Computed values

Q: What does DFT (PBE) give for a vanadium atom occupying a molybdenum lattice site (next to 8 Al and 4 Cu) in Mo2CuAl5 (space group #123) (25% V) (remark: doubtful)?
A: The average DOS within approximately ±0.4 eV of the Fermi level is 0.312 states/eV per atom.

Q: What does PBE+D3(BJ) give for Cl substituting for Se in MgAl2S2Se2 (space group R-3m) (under -2.4% of biaxial strain in the (0001) plane (on the ordered crystal's own axes), 1 in 8)?
A: The lattice constant a is 3.694 Å, the length of lattice vector c is 37.96 Å, the average distance from the dopant site to its 3 nearest neighbors is 2.630 Å and the relative variation of the volume per atom is 0.417 %.

Task: estimate the DFT (PBE) result for NiRu3Si8 (space group Pm-3m).
Answer: ΔH_mix relative to NiSi2 (Fm-3m) and RuSi2 (Fm-3m) -38.05 meV/atom

Task: estimate the DFT (PBE) result for Cd5HgSTe5 (space group #156).
Answer: lattice constant a 4.607 Å and length of lattice vector c 22.66 Å

Q: What does PBE+D3(BJ) give for a sheet of vulcanite (CuTe) (space group Pmmn) (2 layers)?
A: The work function φ is 4.4 eV.

Task: estimate the SevenNet-l3i5 (machine-learned potential) result for a tin atom occupying an aluminum lattice site (Sn_Al) (next to 8 Al and 4 Mo) in NbMoAl6 (space group #123) (1 in 24).
Answer: ΔE_sub 0.8 eV

Task: estimate the DFT (PBE) result for the neutral gallium vacancy (V_Ga) (site 2 of 6) in Ga3As2Sb (space group #156) (36-atom cell) (remark: doubtful: the moment doesn't fit the electron count, so bands are partly filled on this k-mesh).
Answer: calculated occupied-unoccupied gap 0.000 eV

Q: What does DFT (r2SCAN) give for magnesium on a lattice site (Mg_Ti) in α-Ti (4.17% Mg)?
A: The lattice constant a is 2.940 Å, the length of lattice vector c is 4.653 Å, the average distance from the dopant site to its 12 nearest neighbors is 2.934 Å and the relative variation of the volume per atom is 0.647 %.

Task: estimate the DFT (PBEsol) result for the neutral tin vacancy (V_Sn) in CdSnF6 (space group #148) (under +1.2% of biaxial strain in the (0001) plane, 32-atom cell).
Answer: calculated largest gap near EF 2.026 eV and calculated occupied-unoccupied gap 1.005 eV

Q: What does AM05 give for Pd3Ni5 (space group #6) (remark: doubtful: it includes the strain energy of another functional's geometry)?
A: The ΔHf is 0.1 eV per atom.

Q: What does DFT (PBEsol) give for a (100) slab of MnP (about 8 Å thick)?
A: The magnetization M is 0.8 μB per atom.

Q: What does DFT (PBEsol) give for P substituting for O in IrO2 (space group Pa-3) (12.5% P) (remark: doubtful)?
A: The average DOS within approximately ±0.4 eV of the Fermi level is 0.462 states/eV per atom.

Task: estimate the DFT (PBE) result for a neutral interstitial lithium atom (Li_i) in GeSi5N8 (space group #82) (28-atom cell, from the pure elements).
Answer: formation energy 3.9 eV

Task: estimate the AM05 result for a lanthanum atom occupying a barium lattice site (La_Ba) (site 1 of 2) in BaNbO3 (space group #194) (1 in 6).
Answer: average DOS within approximately ±0.4 eV of the Fermi level 0.238 states/eV per atom

Q: What does HSE06@PBE give for the (110) surface of LiZnN (space group F-43m) (6.9 Å film)?
A: The calculated min. direct gap is 1.536 eV.
In experiments on bulk LiZnN (F-43m), the band gap is 1.91 eV (at an unstated temperature).

Task: estimate the DFT (PBE) result for ZrTiSi2O8 (space group #143).
Answer: V/N 20 Å3/atom

Q: What does DFT (PBE) give for the Hg2SeTe (11-20) surface (space group #156) (4.6 Å film)?
A: The E_vac − E_CBM is 3.9 eV.

Q: What does HSE06@PBE give for the (11-20) surface of LaLuO3 (space group P3m1) (3.8 Å film)?
A: The IP is 5.8 eV.

Task: estimate the Stillinger-Weber (force field) result for ZnHgS2 (space group #8).
Answer: bulk modulus 72 GPa

Task: estimate the HSE06@PBE result for Ga3Al2As5 (space group Cm).
Answer: calculated min. direct gap 1.712 eV
In experiments on Al0.40Ga0.60As (alloy, F-43m), the band gap is 1.92 eV (film, 296 K, band-edge photoluminescence peak energy, composition by AES).

Task: estimate the DFT (PBEsol) result for the (100) surface of InB2P3 (space group Imm2) (6.8 Å film).
Answer: calculated band gap 0.6 eV

Q: What does SCAN give for Cr8CN3 (space group #21) (remark: doubtful: it includes the strain energy of another functional's geometry)?
A: The ΔHf is -0.2 eV per atom.

Q: What does DFT (PBE) give for the Bi2O2Te (100) surface (space group #139) (3.9 Å film)?
A: The calculated band gap is 0.9 eV.

Task: estimate the DFT (PBEsol) result for a copper atom occupying a palladium lattice site (Cu_Pd) (site 2 of 2) in Co4Pd3 (space group #12) (16.7% Cu) (remark: doubtful: the average over energy may be far from the value at the Fermi level itself, and can even change the other way).
Answer: average DOS within approximately ±0.4 eV of the Fermi level 0.985 states/eV per atom and spin polarization ratio near the Fermi energy -61.75 %

Task: estimate the MACE-MPA-0 (machine-learned potential) result for Y2TaNbO8 (space group #5).
Answer: bulk modulus 141 GPa

Q: What does PBE0@PBE give for HfZrO4 (space group #14)?
A: The calculated min. direct gap is 6.346 eV.

Q: What does PBE+SOC give for the (001) surface of rock-salt LaS (space group Fm-3m) (8.7 Å film)?
A: The average DOS within approximately ±0.2 eV of the Fermi level is 0.431 states/eV per atom.

Task: estimate the DFT (PBE) result for an antimony atom occupying a germanium lattice site (Sb_Ge) (next to 2 Si and 2 Sn) in SnSi2Ge3 (space group #8) (under +2.4% of biaxial strain in the (001) plane, 1 in 15).
Answer: lattice constant a 7.119 Å, b-axis length 12.58 Å, length of lattice vector c 4.194 Å, average distance from the dopant site to its 4 nearest neighbors 2.731 Å and relative variation of the volume per atom 0.787 %

Q: What does DFT (r2SCAN) give for a freestanding sheet of BN (space group #187) (2 layers)?
A: The calculated band gap is 5.1 eV.
When BN (P-6m2) is measured, the optical gap is 5.83 eV (film, 1 layer, UV-vis absorption).

Task: estimate the PBEsol+SOC result for a (111) slab of AuGa2 (about 7 Å thick, with Ge for the outermost Ga).
Answer: average DOS within approximately ±0.2 eV of the Fermi level 0.482 states/eV per atom

Task: estimate the DFT (PBEsol) result for the TiRuO4 (010) surface (space group #65) (13.2 Å film).
Answer: average DOS within approximately ±0.2 eV of the Fermi level 0.553 states/eV per atom, spin polarization ratio near the Fermi energy -12.21 % and maximum site-projected spin moment 0.372 Bohr magnetons

Task: estimate the DFT (PBE) result for Cd substituting for Cr in CuAlCr4S8 (space group I-4m2) (1 in 8).
Answer: lattice constant a 7.102 Å, length of lattice vector c 10.03 Å, average distance from the dopant site to its 6 nearest neighbors 2.620 Å and relative variation of the volume per atom 2.271 %